DFT results

crystal; space group; case; theory; remark; result; observed
GeC (germanium carbide); P3m1, no. 156; -4.5% biaxial strain in the (0001) plane; r2SCAN meta-GGA; -; V/N 11.0 Å³/atom; -
lead zirconium tin oxide Pb2ZrSnO6; R3m, no. 160; -; r2SCAN meta-GGA; -; me* 0.35 mₑ; -
FeB-type titanium monosilicide; -; +3% biaxial strain in the (100) plane; DFT-LDA; -; "average DOS within approximately ±0.2 eV of the Fermi level 0.315 states/eV per atom; E_strained − E_unstrained 23.39 meV atom⁻¹; average in-plane stress (σxx + σyy)/2 (tensile > 0) 8.456 GPa"; -
TiSnS4; -; sheet; DFT (PBE); -; "average nearest-neighbor distance 2.485 angstrom; thickness excluding van der Waals radii 2.901 angstrom; a-axis lattice constant 3.557 angstrom; cell parameter along the b axis 6.295 angstrom; ⟨d⟩ from the Ti site to its 6 NNs 2.469 angstrom"; -
thortveitite-type cadmium pyroarsenate; -; -; DFT (PBEsol); -; V/N 13.7 Å³/atom; volume = 13.55 Å³/atom (293 K, diffraction)
In4SbAs3; P-43m, no. 215; +3% biaxial strain in the (001) plane; MACE-MPA-0 (machine-learned potential); -; V/N 31.9 Å³/atom; -
Al-Pt compound Al3Pt; Pm-3m, no. 221; -; DFT (PBEsol); -; bulk modulus 136 GPa; -
tantalum niobium phosphide TaNbP2; Imm2, no. 44; -; r2SCAN meta-GGA; without LO-TO splitting; highest phonon wavenumber at q = 0 (without LO–TO splitting) 400 cm⁻¹; -
Ru-Rh-Co compound RuRhCo2; P3m1, no. 156; -; DFT (PBEsol); -; "average DOS within approximately ±0.2 eV of the Fermi level 1.053 states/eV per atom; avg. Fermi velocity vF 3.653 10⁵ m/s; spin polarisation near the Fermi level -7.25 %; highest spin magnetic moment among all atomic sites 1.673 μ_B"; -
2H-silver gallium oxide; -; -; PBE+D3; -; theoretical minimum direct band gap 1.618 eV; AgGaO2 (β, cristobalite structure, Pna21): band gap = 2.18 eV
m-zirconia; -; at 4 GPa; rigid-ion Morse (force field); -; V/N 11.5 Å³/atom; ZrO2 (P21/c) at ambient pressure: volume = 11.74 Å³/atom (diffraction)
SnGe7S8; Cm, no. 8; -; r2SCAN+rVV10; -; V/N 21.6 Å³/atom; -
SnGe2O6; C222; -; SCAN; doubtful: it includes the strain energy of another functional's geometry; heat of formation -1.58 eV atom⁻¹; -
Fe-Co-Ni compound FeCoNi; I4mm, no. 107; +2% biaxial strain in the (100) plane; EAM (force field); -; V/N 11.5 Å³/atom; -
indium gallium selenide In3GaSe4; P3m1, no. 156; -1.2% uniaxial strain along [1-100]; PET-OMat-S+D3(BJ) (machine-learned potential); -; "E_strained − E_unstrained 0.743 meV atom⁻¹; uniaxial stress (tension positive) -0.725 GPa"; -
VSeTe; -; two-dimensional structure, +1.5% uniaxial strain in its plane, at right angles to a shortest lattice vector; DFT (PBE); -; magnetization M 0.31 Bohr magnetons per atom; -
GeSb2S2Te2; R3m; +1% biaxial strain in the (0001) plane; DFT-LDA; -; "hole effective mass (harmonic mean over directions) 0.300 mₑ; E_strained − E_unstrained 1.453 meV atom⁻¹; average in-plane stress (σxx + σyy)/2 (tensile > 0) 0.939 GPa"; -
rhenium molybdenum oxide ReMoO6; Amm2, no. 38; -; DFT-LDA; -; average DOS within approximately ±0.2 eV of the Fermi level 0.168 states/eV per atom; -
Pb2HfGeN4; Cm, no. 8; +2% uniaxial strain along [100]; DFT (PBE); -; "a-axis lattice constant 9.958 angstrom; cell parameter along the b axis 5.980 angstrom; c 5.454 angstrom; mass per unit volume 8.827 g/cm^3; average nearest-neighbor distance 2.034 angstrom; smallest first-neighbour distance of hafnium 2.033 angstrom"; -
W2Mo2BP; P21; +0.5% uniaxial strain along [100]; PET-MAD-S 1.6 (machine-learned potential); -; V/N 14.1 Å³/atom; -
stannite-type CZTSe; -; -; PET-OMAD-S+D3(BJ) (machine-learned potential); -; heat of formation -0.30 eV atom⁻¹; Cu2ZnSnSe4 (I-4): formation enthalpy = -392 kJ/mol (calorimetry of direct synthesis from the elements)
Ga2Al2N3Sb; Pm, no. 6; -; DFT (PBEsol); -; average DOS within approximately ±0.2 eV of the Fermi level 0.106 states/eV per atom; -
Sr2AsF; P4/mmm; -3% biaxial strain in the (001) plane; DFT (PBEsol); doubtful; E_strained − E_unstrained 23.50 meV atom⁻¹; -
tantalum niobium phosphide TaNb2P3; Cm, no. 8; Cm order with 42% unlike pairs; DFT (PBEsol); -; "average DOS within approximately ±0.4 eV of the Fermi level 0.224 states/eV per atom; energy relative to the Cm ordering with 25% unlike pairs -0.357 meV atom⁻¹"; -
zinc gallium aluminum oxide Zn2GaAl3O8; Cm, no. 8; -; DFT (PBE); -; me* 0.29 mₑ; -
Si; C2/m; +0.8% biaxial strain in the (001) plane; r2SCAN meta-GGA; without LO-TO splitting; highest phonon wavenumber at q = 0 (without LO–TO splitting) 539 cm⁻¹; unstrained Si (Fd-3m): highest zone-centre phonon = 523 cm⁻¹ (298 K, Raman scattering)
cubic perovskite strontium cobaltite; -; +1% biaxial strain in the (001) plane; DFT (PBEsol); -; "average DOS within approximately ±0.2 eV of the Fermi level 0.671 states/eV per atom; spin polarisation near the Fermi level -74.58 %; highest spin magnetic moment among all atomic sites 1.779 μ_B; E_strained − E_unstrained 1.597 meV atom⁻¹; average in-plane stress (σxx + σyy)/2 (tensile > 0) 2.431 GPa"; unstrained SrCoO3 (cubic perovskite, Pm-3m): ordered moment = 2.1 μB (polycrystal, for Co, electrochemical synthesis)
Mg2Cd2STe3; Pmm2, no. 25; -; r2SCAN meta-GGA; -; V/N 31.5 Å³/atom; -
NiMn2SnO6; R3; -; MACE-MPA-0 (machine-learned potential); not the ground state; V/N 11.1 Å³/atom; -
iron cobalt nickel boride FeCo2NiB2; Cm, no. 8; +2% biaxial strain in the (010) plane, other dimensions held; PET-OMat-S (machine-learned potential); -; "E_strained − E_unstrained 12.12 meV atom⁻¹; average in-plane stress (σxx + σyy)/2 (tensile > 0) 10.49 GPa"; -
Ag-In-Bi compound Ag5In3Bi4; Pmm2, no. 25; -; revPBE+D3(BJ); -; theoretical energy band gap 0.00 eV; -
MoP2 (molybdenum diphosphide); C2/m, no. 12; -1% uniaxial strain along [010]; DFT (PBEsol); -; "average DOS within approximately ±0.2 eV of the Fermi level 0.214 states/eV per atom; E_strained − E_unstrained 1.390 meV atom⁻¹; uniaxial stress (tension positive) -3.067 GPa"; -